Simulation summary

ZrCo₂SiGe (No. 107) | PET-OMat-S (machine-learned potential) | elastic constant C44 87.38 GPa | Poisson's ratio (Hill average) 0.286 | longitudinal speed of sound in a polycrystal 6.152 km/s | transverse speed of sound in a polycrystal 3.366 km/s | elastic Debye temperature 462.2 K
Ta₂NbSnSe₈ (tantalum niobium tin selenide) (No. 25) | r2SCAN+rVV10 | density 7.059 g/cm³ | mean distance to the nearest neighbour 2.610 Å | lattice constant a 3.539 Å | lattice constant b 12.92 Å | lattice constant c 6.200 Å | mean distance from the Sn site to its 6 nearest neighbours 2.743 Å
aluminum phosphide (AlP) (No. 194) | HSE06 hybrid DFT | formation energy -0.4 eV/atom; vs experiment: AlP (F-43m): formation enthalpy -166.5 kJ/mol (single crystal, 298 K)
TaV4Mo (Cmmm) | r2SCAN meta-GGA | volume 15 Å³/atom
In₃Ga₃Se₄Te₂, two-dimensional crystal | r2SCAN meta-GGA | computed band gap 1.7 eV
CaCoIn (Pnma) | r2SCAN meta-GGA | Poisson's ratio (Hill average) 0.333 | longitudinal speed of sound in a polycrystal 4.180 km/s | transverse speed of sound in a polycrystal 2.092 km/s | elastic Debye temperature 254.7 K
Ta-W compound Ta₄W₅ (No. 164) | GGA-PBEsol | density of states within about 0.2 eV of the Fermi level 0.606 states/eV per atom
Lu₂Ir₅B₄ (lutetium iridium boride) (No. 69) | PET-OMat-S (machine-learned potential) | formation energy -0.7 eV/atom
MnFe₁₁Ag₄Pd₂Ni₂ (No. 107) | GGA-PBEsol | density of states within about 0.4 eV of the Fermi level 1.017 states/eV per atom | spin polarisation near the Fermi level -37.23 % | largest spin moment on one atom 3.119 μB
ordered PbZnSe₀.₅Te₁.₅ (No. 115), at 6 GPa | GGA-PBEsol | computed band gap 0.0 eV
Sn3Pb3STe5 (Cm) | GGA-PBEsol | formation energy -0.3 eV/atom
SrO2 (Pnma) | HSE06+BSE | binding energy of the lowest direct exciton 2.576 eV
Zr-Nb-Ga compound ZrNbGa₄ (No. 191) | r2SCAN-L | computed band gap 0.0 eV
monoclinic gadolinium niobate, -1% uniaxial strain along [010] | HSE06 hybrid DFT | net magnetic moment 1.2 μB/atom
BaTi2TlO6 (Cm) | r2SCAN meta-GGA | formation energy -2.7 eV/atom
V-Fe-Au compound VFeAu₄ (No. 65) | GGA-PBEsol (remark: doubtful) | net magnetic moment 0.0 μB/atom
Li9NSe3 (Pm-3m) | GGA-PBEsol | mean electron effective mass 0.34 m_e
ordered Mg₀.₅Zn₀.₅Se (No. 187), +3% uniaxial strain along [0001] | r2SCAN meta-GGA | lowest optical phonon at the zone centre (negative if imaginary) -137.3 cm⁻¹
Ni-Ga compound NiGa₃ (No. 136) | PET-OMat-S (machine-learned potential) (remark: without LO-TO splitting) | highest zone-center phonon frequency 281 cm-1
BaCaV2O7 (C2) | PET-OMAD-S (machine-learned potential) (remark: without LO-TO splitting) | highest zone-center phonon frequency 892 cm-1
NaSbSe₂ (No. 166) | GGA-PBEsol (remark: doubtful) | hole mass (harmonic mean over directions) 0.599 m_e
BeCu₂I₄ (beryllium copper iodide) (No. 121) | GFN1-xTB (tight binding) | bulk modulus 26 GPa
Mn15Co (Cmmm) | r2SCAN meta-GGA (remark: doubtful) | net magnetic moment 1.4 μB/atom
MnRuCoGa (R3m), on the lattice of MnRuIrGa | GGA-PBEsol (remark: doubtful) | computed band gap 0.0 eV
SrAg4Sb4 (I4/m) | GAM | density of states within about 0.2 eV of the Fermi level 0.328 states/eV per atom
Ni₂Ga₂Se₅ (nickel gallium selenide) (No. 164) | DFT-LDA | bulk modulus 49 GPa
WC-type ruthenium monoboride | OFR2 | volume 10 Å³/atom
Sc-Co-Sn compound ScCo₂Sn (No. 123), P4/mmm order with 67% unlike pairs | HSE12s | net magnetic moment 0.5 μB/atom; vs experiment: ScCo2Sn (Fm-3m): saturation moment per atom 0.255 μB (at 4.2 or 5 K)
hexaindium heptasulfide (In₆S₇) (No. 11), +1.5% biaxial strain in the (001) plane, other dimensions held | HSE06 hybrid DFT | computed smallest direct gap 0.993 eV; vs experiment: unstrained In6S7 (P21/m): band gap 0.64 eV (single crystal, electrical conductivity and Hall coefficient against temperature)
Fe-Al compound Fe₂Al (No. 164) | WC | computed band gap 0.0 eV
BaCu2SiTe4 (I222) | GGA-PBEsol | formation energy -0.4 eV/atom
Ta4SnC2Se (P-6m2) | MS2 (remark: doubtful: it includes the strain energy of another functional's geometry) | formation energy -0.5 eV/atom